Calculated properties

With r2SCAN, we obtain for Ca2AsBr [R-3m] a mean atomic volume of 28 Å3/atom. Calculations on monoclinic AsSeI [P21/c, no. 14] with r2SCAN+rVV10 yield a mean atomic volume of 30 Å3/atom. Experimentally, it has a volume of 30.09 Å³/atom (diffraction).